Simulation summary

Calculations on Y substituting for Sc in ScPdNi4 in F-43m (1 in 4) with SevenNet-0 (machine-learned potential) yield a substitution energy E_sub of 0.02 eV. Calculations on the (0001) surface of Pd3Au3Ag in P63/m (11.7 Å film) with GGA-PBEsol yield a work function Φ of 5.37 eV. Calculations on NaCuClI in P3m1, No. 156 with GGA-PBEsol yield a length of lattice vector a of 4.307 Å and a cell length c of 6.988 Å. Calculations on a neutral vacancy on the Pb sublattice in Cs2Pb2STe2 in C2/m, No. 12 (28-atom supercell, referenced to the pure elements) with HSE06 (remark: doubtful: it includes the strain energy of another functional's geometry) yield a ΔE_f of 1.12 eV. Calculations on a (100)-oriented film of ZrMo4 (film thickness ~7 Å, {210}-oriented with respect to the parent cubic axes) with GGA-PBEsol yield an average DOS within approximately ±0.2 eV of the Fermi level of 0.919 states/eV per atom. Calculations on Fe4PtPd3 in Pmma with GGA-PBEsol yield an average DOS within approximately ±0.4 eV of the Fermi level of 0.794 states/eV per atom, a near-E_F spin polarization of -51.58 % and a maximum local spin moment of 2.924 Bohr magnetons. With GGA-PBEsol, we obtain for Nb5W2 in I4/mmm, No. 139 (remark: without LO-TO splitting) a highest optical phonon frequency at Γ of 241 1/cm. With HSEsol, we obtain for Na2CdMnCl6 in R3, No. 146 a theoretical largest energy gap near the Fermi level of 3.896 eV, a theoretical energy gap between occupied and unoccupied states of 3.896 eV and a maximum local spin moment of 4.572 Bohr magnetons. With r²SCAN, we obtain for the Nb2Ir2In (1 0 1) surface in P4/mbm, No. 127 (9.6 Å slab) a nearest-neighbor distance averaged over all atoms of 2.645 Å, a slab thickness between the outermost nuclei of 8.698 Å and a separation of the closest pair of atoms of 2.455 Å. Calculations on Sb incorporated on the vanadium sublattice (next to 3 S and 3 Se) in V2Pt2S3Se5 in P1, No. 1 (1/4 substitution) with HSE06 (remark: doubtful: it includes the strain energy of another functional's geometry) yield a substitution energy E_sub of 2.29 eV. With SG4, we obtain for the YZn2Ge2 (1 1 0) surface in Cmcm, No. 63 (7.8 Å slab) a work function Φ of 4.00 eV. Calculations on a (10-10) film of RbVBr3 (about 13 Å thick, with K for the outermost Rb) with HSE06 yield a maximum local spin moment of 2.662 Bohr magnetons. Calculations on Nb5Si3 in P6_3/mcm, No. 193 with HSEsol+SOC (remark: doubtful: the average over energy may be far from the value at the Fermi level itself, and can even change the other way) yield an average DOS within approximately ±0.4 eV of the Fermi level of 0.488 states/eV per atom. Calculations on the Co3NiSiGe (1 0 0) surface in Pmn2_1, No. 31 (3.7 Å slab) with MACE-MPA-0 (machine-learned potential) yield a specific surface energy of 1.83 J/m². Calculations on Si incorporated on the Cu sublattice in tetragonal SrCuO2 (1/8 substitution) with GAM yield an average DOS within approximately ±0.4 eV of the Fermi level of 0.306 states/eV per atom. Calculations on the TaNbN (0 1 0) surface in P2_1/m, No. 11 (9.3 Å slab) with optB88-vdW yield a specific surface energy of 2.92 J/m². Calculations on a neutral vacancy on the S sublattice in Sc2InS4 in I4_1/amd, No. 141 (28-atom supercell, referenced to the pure elements) with r²SCAN+D3(BJ)-ATM yield a ΔE_f of 3.07 eV. Calculations on Ag incorporated on the Ir sublattice in Ca2RuIrSn4 in Amm2, No. 38 (1/4 substitution) with r²SCAN yield a length of lattice vector a of 7.578 Å, a b lattice parameter of 4.347 Å, a cell length c of 10.95 Å, a mean dopant-site bond length (CN = 9) of 2.980 Å and a volume change per atom of 1.040 %. Calculations on the (110) surface of Hf2CrRh in P4/mmm (4.5 Å film) with r²SCAN yield a work function Φ of 3.98 eV. Calculations on a (100) film of KGeF3 (about 14 Å thick (on the ordered crystal's own axes), with Rb for the outermost K) with r²SCAN yield an ionization potential (IP) of 5.00 eV. With HSE06, we obtain for zircon-type LaVO4 a bulk modulus of 117 GPa. In the lab, LaVO4 (I41/amd) shows a bulk modulus of 93 GPa (nanostructure, high-pressure XRD). Calculations on a neutral vacancy on the K sublattice (13-fold site) in K2Na2SSe in P4mm, No. 99 (cell size N_atoms = 24) with HISS yield a theoretical largest energy gap near the Fermi level of 3.248 eV, a theoretical energy gap between occupied and unoccupied states of 0.000 eV, a total magnetization of the cell of 1 Bohr magnetons and a maximum local spin moment of 0.202 Bohr magnetons. Calculations on TiAl4 in I4/m with GAM (remark: doubtful: it includes the strain energy of another functional's geometry) yield a formation energy of -0.22 eV/atom. Calculations on Cs2GeClBr5 in I4mm, No. 107 with TM yield a theoretical largest energy gap near the Fermi level of 2.637 eV and a theoretical energy gap between occupied and unoccupied states of 1.182 eV.